La<sub>2</sub>Pd<sub>6</sub>P(0001) surface in R-3m, no. 166, 22.6 Å thin film by rev-vdW-DF2 => calculated energy gap 0.0 eV
Mg<sub>4</sub>Pd<sub>3</sub>Au(11-20) surface in R-3m, no. 166, 11.2 Å thin film by PBEsol => D(E) averaged from about 0.2 eV below to about 0.2 eV above E<sub>F</sub> 0.361 states/eV per atom
Heusler ScPd<sub>2</sub>In(110) surface in Fm-3m, no. 225, 4.6 Å thin film by WC (remark: doubtful: it includes the strain energy of another functional's geometry) => surface energy per unit area 1.3 J/m²
PtNiAl<sub>2</sub> in Fm-3m, no. 225 by MACE-MPA-0 (machine-learned potential) => elastic constant C<sub>11</sub> 175.1 GPa, elastic constant C<sub>12</sub> 180.8 GPa, elastic constant C<sub>44</sub> 86.89 GPa
NbGa<sub>5</sub>Se<sub>9</sub> in P1, no. 1, short dopant–dopant distance by PBEsol+DMFT => maximum PM-phase persistent d-shell moment 0.070 Bohr magnetons, maximum short-time (τ = 0) d-shell moment 1.632 Bohr magnetons
Ba<sub>4</sub>Sn<sub>3</sub>TeS<sub>12</sub> in Pm, no. 6 by PBEsol => average volume per atom 25 Å³/atom
PuWC<sub>2</sub> in Pnma, no. 62 by PBEsol => a-axis length 5.638 Å, unit-cell parameter b 3.207 Å, unit cell dimension c 10.88 Å; vs lab value: a = 5.621, b = 3.245, c = 10.877 Å (on the paper's own axes)
Mg<sub>4</sub>Rh<sub>2</sub>Ag<sub>3</sub>(10-10) surface in P-3m1, no. 164, 7.7 Å thin film by PBEsol+DMFT => maximum PM-phase persistent d-shell moment 0.050 Bohr magnetons, maximum short-time (τ = 0) d-shell moment 0.960 Bohr magnetons, quasiparticle mass renormalisation 1.063